First-principles data

When Sn2AgGeAs4 in I-42m, #121 is calculated with PBEsol, the electronic density of states near the Fermi level (within about 0.4 eV) is 0.377 states/eV per atom. We ran r2SCAN on a (10-11)-oriented film of Ga2InAu4 (≈11-Å-thick layer, indices in the ordered crystal's lattice basis) and found that its electronic density of states near the Fermi level (within about 0.2 eV) is 0.351 states/eV per atom. When a (10-11) slab of Cu4BaP2 in R-3m, #166 (3.4 Å thick film) is calculated with SG4, the calculated Eg is 0.00 eV. We ran PBEsol+DMFT on the point defect Ga_Al (8-fold site) in Al4CoRh3 in P4/mmm, #123 (on 1 of 16 sublattice sites) and found that its largest persistent d-electron local moment in the paramagnet is 0.258 μB and its max. d-shell μ_inst is 1.355 μB. When CuInS2 (copper indium disulfide) in Pna21, #33 is calculated with HISS, the calculated minimum direct band gap is 1.862 eV. When CuInS2 (chalcopyrite, I-42d) is measured, the band gap is 1.53 eV (300 K). We ran r²SCAN+rVV10 on VNiNa2F7 in Imma, #74 (remark: not the ground state) and found that its largest on-site spin moment is 1.750 μB. We ran r2SCAN on SrBa2NSb in P4/mmm and found that its incompressibility is 43 GPa. When the point defect Bi_Sn (site 1 of 2) in Sn6Ru4Y in I-42m, #121 (on 1 of 18 sublattice sites) is calculated with MACE-MPA-0 (machine-learned potential), the substitution energy is 0.89 eV. We ran PET-MAD-S 1.6 (machine-learned potential) on In6NSb2PAs2 in Cm, #8 and found that its formation energy from the elements is -0.16 eV/atom. When the point defect Al_Ga (8-fold site) in Ga3RhCa in I4mm, #107 (on 1 of 15 sublattice sites) is calculated with HSE06, the substitution energy is -0.18 eV. We ran TM on Zn3Ag4 in P6/mmm, #191 and found that its electronic density of states near the Fermi level (within about 0.4 eV) is 0.332 states/eV per atom. When monoclinic sodium hexafluoroscandate is calculated with PBEsol, the formation energy from the elements is -3.26 eV/atom. We ran PBEsol on the point defect Bi_Se (site 1 of 2) in SnHgCu2SSe3 in Cm, #8 (on 1 of 12 sublattice sites) and found that its substitution energy is 1.23 eV. We ran HSE06 on Al4GaInSc6N12 in Cm, #8 and found that its calculated Eg is 3.62 eV. We ran vdW-DF-cx on a (110) slab of AlCuIrHf in F-43m, #216 (6.6 Å thick film) (remark: doubtful: it includes the strain energy of another functional's geometry) and found that its γ_surf is 2.13 J/m2. We ran r2SCAN on Cd3ZnPt4La3 in Cm, #8 and found that its D_calc is 10.74 g/cm³, its mean NN distance is 2.795 Å, its length of lattice vector a is 16.83 Å, its lattice parameter b is 4.166 Å, its c-axis lattice parameter is 7.957 Å and its conventional-cell β is 117.6 deg. When a (101) slab of SnV in I4/mmm, #139 (12.4 Å thick film) is calculated with PBEsol, the electronic density of states near the Fermi level (within about 0.2 eV) is 0.781 states/eV per atom. We ran r2SCAN on the point defect K_Sr in Sr2SnO4 (distrontium stannate) in P42/ncm, #138 (on 1 of 8 sublattice sites) and found that its total magnetization of the cell is 1 μB and its largest on-site spin moment is 0.184 μB. When the point defect Bi_As in Cu3AsS4 in P-43m, #215 (on 1 of 4 sublattice sites) is calculated with PBEsol, the substitution energy is -0.10 eV. We ran TM on the point defect I_Te (site 1 of 3) in SnAg2Te3 in Fdd2, #43 (on 1 of 12 sublattice sites) (remark: doubtful: it includes the strain energy of another functional's geometry) and found that its substitution energy is 0.12 eV. We ran PBEsol on a (101) slab of Au4Nb in I4/m, #87 (10.5 Å thick film) and found that its E_vac − EF is 5.24 eV. We ran PBEsol on Ca2SiSe4 in Cmmm and found that its volume is 26.6 Å3/atom. We ran MACE-MPA-0 (machine-learned potential) on the neutral point defect V_Hf in Co9ZrHf2 in C2/m, #12 (36-atom cell, μi = μi(pure element)) and found that its formation enthalpy is 3.45 eV. We ran LDA on a (001) slab of monoclinic germanium(IV) oxide (7.0 Å thick film) (remark: doubtful: it includes the strain energy of another functional's geometry) and found that its γ_surf is 1.63 J/m2.